Calculated properties

CdSiBi2 [I-42d] was studied in r²SCAN, where its a equals 6.576 Å, its cell length c equals 12.45 Å, its crystallographic density Dx equals 6.892 g/cm³, its average distance from each atom to its closest neighbor equals 2.751 Å and its average distance between Cd and its 4 nearest neighbours equals 2.900 Å.
Within HSE06, a neutral As vacancy defect (Vac(As)) (site 6 of 6) in GaAl5As6 [P3m1] (36-atom supercell) is found to have a theoretical energy of the lowest unoccupied state relative to the highest occupied state of 0.000 eV.
Within revTPSS, a Bi-for-Si substitution (Bi(Si)) (site 1 of 3) in SnSiGe2 [Pm] (1 out of 6) (remark: doubtful: it includes the strain energy of another functional's geometry) is found to have a ΔE_sub of 0.79 eV.
A Cl-for-S substitution (Cl(S)) (site 1 of 4) in InGa3S4 [P3m1] (1 out of 16) was studied in PBEsol+D3 (remark: doubtful: the moment doesn't fit the electron count, so bands are partly filled on this k-mesh), where its total spin moment per cell equals 0.556 μ_B and its highest spin magnetic moment among all atomic sites equals 0.046 μ_B.
Within PBEsol, ilmenite nickel titanium trioxide is found to have an a of 5.006 Å and a cell length c of 13.56 Å. As measured, it has a = 5.032, c = 13.792 Å (ilmenite).
Within PBE, HfTa2NbC3 [R3m] is found to have a density of states N(E) averaged over approximately EF ± 0.4 eV of 0.417 states/eV per atom.
A freestanding sheet of As4S3Se3 [Cm] (2L) was studied in PBE+D4 (remark: doubtful), where its hole conductivity effective mass (directional harmonic mean) equals 0.410 mₑ.
Within r²SCAN, the (110) face of ZrTaC2 [P4/mmm] (t_film = 4.6 Å) is found to have a density of states N(E) averaged over approximately EF ± 0.2 eV of 0.276 states/eV per atom.
Ga2AlPAs2 [Imm2] was studied in PBEsol, where its theoretical largest eigenvalue gap in the neighborhood of the Fermi level equals 1.275 eV and its theoretical energy of the lowest unoccupied state relative to the highest occupied state equals 1.275 eV.
ScAlN2 [P3m1] was studied in PBE (remark: doubtful: it includes the strain energy of another functional's geometry), where its formation enthalpy equals -1.43 eV atom⁻¹.
TiVZn6 [P4/mmm] was studied in PBE, where its a equals 3.875 Å and its cell length c equals 7.735 Å.
A neutral Ge vacancy defect (Vac(Ge)) (site 3 of 3) in SnGe3Si8 [P3m1] (36-atom host supercell, chemical potentials taken from the elemental phases) was studied in r²SCAN (remark: doubtful: it includes the strain energy of another functional's geometry), where its formation energy E_f equals 3.87 eV.
The (110) face of ScCoTe [F-43m] (t_film = 8.6 Å) was studied in PBE, where its E_surf equals 1.14 J/m^2.
Within HSEsol, a freestanding sheet of BiSbSe2Te [C2/m] (2L) is found to have a theoretical direct band gap of 0.857 eV. In the lab, bulk BiSbSe2Te (tetradymite solid solution, R-3m) shows a band gap of 0.3 eV (77 K, scanning tunneling spectroscopy).
Within PBE, a neutral Sr vacancy defect (Vac(Sr)) in Sr2ZrSnO6 [I4/m] (30-atom supercell) is found to have a mean radial displacement of the defect's first coordination shell (positive outward) of 0.133 Å and a maximum host-atom displacement Δr_max of 0.269 Å.
The (010) surface of FeNi3B4 [Amm2] (5.7 Å film) was studied in PBE, where its net magnetic moment μ equals 0.15 Bohr magnetons per atom.
Within PBEsol, In2TeS [Pmn21] is found to have an a of 4.190 Å, a b of 11.12 Å, a cell length c of 4.651 Å, a crystallographic density Dx of 5.966 g/cm³, an average distance from each atom to its closest neighbor of 2.673 Å and a shortest interatomic contact of 2.512 Å.
The (001) face of anatase-type zirconium(IV) oxide (t_film = 10.8 Å) was studied in PBE, where its E_vac − E_VBM equals 5.94 eV.
A sheet of Ga3Te2Se was studied in HSE06, where its E_vac − E_VBM equals 5.55 eV.
A neutral Be-on-Ir antisite (Be(Ir)) in LiBeIrCu [F-43m] (32-atom supercell) was studied in r²SCAN, where its mean radial displacement of the defect's first coordination shell (positive outward) equals 0.020 Å and its maximum host-atom displacement Δr_max equals 0.095 Å.
zinc metasilicate [C2/m] was studied in PBEsol, where its formation enthalpy equals -2.20 eV atom⁻¹. Experimentally, ZnSiO3 (phase not stated) has a formation enthalpy of -2.555 eV/atom (298 K).
The (100) face of Pt2GaSb [Pmn21] (t_film = 7.6 Å) was studied in PBE, where its work function equals 4.62 eV.
A sheet of SnSb2Te4 [R-3m] (2 layers) was studied in LDA, where its electron affinity equals 4.53 eV.
Within PBE+U, the (100) surface of CdMnTe2 [Pmn21] (9.2 Å film) (remark: not the ground state) is found to have a highest spin magnetic moment among all atomic sites of 4.575 μ_B.
Within LDA, MnAu4 [I4/m] is found to have a density of states N(E) averaged over approximately EF ± 0.2 eV of 0.304 states/eV per atom, a spin polarization near EF of -6.77 % and a highest spin magnetic moment among all atomic sites of 3.842 μ_B. Measurements on MnAu4 (I4/m) find an ordered moment of 4.15 μB (for Mn).
Within LDA, a (100) film of InAl6 (about 14 Å thick ({221} on the underlying cubic axes), with Sn for the outermost Al) is found to have a work function of 4.26 eV.
A neutral S vacancy (site 5 of 5) in W2Mo2S5Se3 [P3m1] (36-atom cell, from the pure elements) was studied in PBE (remark: doubtful: it includes the strain energy of another functional's geometry), where its formation energy E_f equals 3.21 eV.
L12 NiPt3 [Pm-3m] was studied in PBE, where its density of states N(E) averaged over approximately EF ± 0.4 eV equals 1.437 states/eV per atom, its spin polarization near EF equals -27.35 % and its highest spin magnetic moment among all atomic sites equals 0.627 μ_B.
Zn4Te3S [P-43m] was studied in Stillinger-Weber (force field), where its average volume per atom equals 26.1 Å^3/atom.
Within PBE, S substituting for P (site 1 of 3) in Ga2Al2NP3 [Pm] (8.33% S) is found to have a theoretical energy of the lowest unoccupied state relative to the highest occupied state of 0.000 eV.
Within PBE, Fe4AlGaO8 [F-43m] is found to have a net magnetic moment μ of 1.29 Bohr magnetons per atom.
Within r²SCAN, the (010) surface of MgV2O6 [C2/m] (5.2 Å film) is found to have an E_surf of 0.47 J/m^2.